r²SCAN run on tetragonal beryllium arsenide (Be3As2) (space group P4_2/nmc, #137) finished: magnetic moment per atom = 0.00 μB/atom
r2SCAN+rVV10 run on rhombohedral HgMgP2S6 (space group R3, #146) (remark: or more) finished: highest hole effective mass in any crystal direction = 50 mₑ
r²SCAN run on cubic Ti2CN (space group Fd-3m, #227) finished: atomic volume = 9.8 Å3/atom
r2SCAN+rVV10 run on Li2B2S5 (space group Cmcm) finished: atomic volume = 19.2 Å3/atom [experimental value: volume = 19.45 Å³/atom (diffraction)]
r²SCAN run on orthorhombic intermetallic Yb2Tl (space group Pnma, #62) finished: atomic volume = 29.4 Å3/atom [experimental value: volume = 31.13 Å³/atom (diffraction)]
r²SCAN run on HfZrO2Se2 (space group R3m) finished: atomic volume = 18.5 Å3/atom
r2SCAN+rVV10 run on hexagonal hafnium ruthenium silicide (HfRuSi) (space group P-62m, #189) finished: magnetic moment per atom = 0.00 μB/atom
r²SCAN run on rhombohedral protactinium telluride (PaTe) (space group R-3m, #166) finished: enthalpy of formation = -0.79 eV/atom
r2SCAN+rVV10, from the Fermi surface run on hexagonal intermetallic Li2Zn5 (space group P6/mmm, #191) finished: mean free-carrier plasma frequency ω_pl = 6.66 eV
G₀W₀@r2SCAN, with the vacuum from r2SCAN run on NaScS2 (space group R-3m), (10-14) surface finished: IP (G0W0) = 6.31 eV, G0W0 electron affinity = 2.86 eV
r²SCAN run on hexagonal intermetallic BaPdCd (space group P6_3/mmc, #194) finished: magnetic moment per atom = 0.00 μB/atom
HSE06+D3 run on SnGeTe2 (space group R-3m) finished: magnetic moment per atom = 0.00 μB/atom
phonons alone in PBEsol, at 300 K run on tetragonal strontium iridium silicide (SrIr2Si2) (space group I4/mmm, #139) finished: electron λ_mfp(300 K) = 14.0 nm
r²SCAN run on monoclinic Nb2Ca2O7 finished: total (electronic + ionic) dielectric constant = 36.0 [experimental value: static permittivity = 45 (monoclinic, constant strain, 33 component)]
r²SCAN run on SrCu2As2 (space group P4/nmm) finished: magnetic moment per atom = 0.00 μB/atom
r²SCAN run on Li2Hf3ON4 (space group Immm) finished: atomic volume = 11.0 Å3/atom
r2SCAN+rVV10 run on InAlSiO4 (space group P63) finished: atomic volume = 14.8 Å3/atom
r²SCAN run on monoclinic lithium aluminum tin arsenide (LiAlSn2As4) (space group Pc, #7) finished: crystallographic density D_x = 4.62 g cm⁻³, E_hull (compound itself excluded from the hull) = 1 meV atom⁻¹, cohesive energy per atom = 3.25 eV/atom
r²SCAN run on cubic intermetallic ThPtPb (space group F-43m, #216) finished: magnetic moment per atom = 0.00 μB/atom
r²SCAN run on rhombohedral La4As3Te (space group R-3m, #166) finished: enthalpy of formation = -1.88 eV/atom
r2SCAN, from the optical spectrum run on rhombohedral Lu2B2N (space group R-3m, #166) finished: free-carrier plasma frequency ω_p = 3.87 eV
r2SCAN+rVV10 run on elpasolite LaNaCs2Cl6 finished: crystallographic density D_x = 3.28 g cm⁻³, E_hull (compound itself excluded from the hull) = 17 meV atom⁻¹, cohesive energy per atom = 4.01 eV/atom [experimental value: LaNaCs2Cl6 (elpasolite, Fm-3m): density = 3.26 g/cm³ (single crystal, Ce-doped)]
LDA run on orthorhombic intermetallic Sr2Pt (space group Pnma, #62) finished: atomic volume = 32.4 Å3/atom
r2SCAN+rVV10 run on MgPtPb (space group F-43m) finished: crystallographic density D_x = 10.75 g cm⁻³, E_hull (compound itself excluded from the hull) = 95 meV atom⁻¹, cohesive energy per atom = 4.17 eV/atom, total density of states (TDOS) at E_F = 0.42 per eV per atom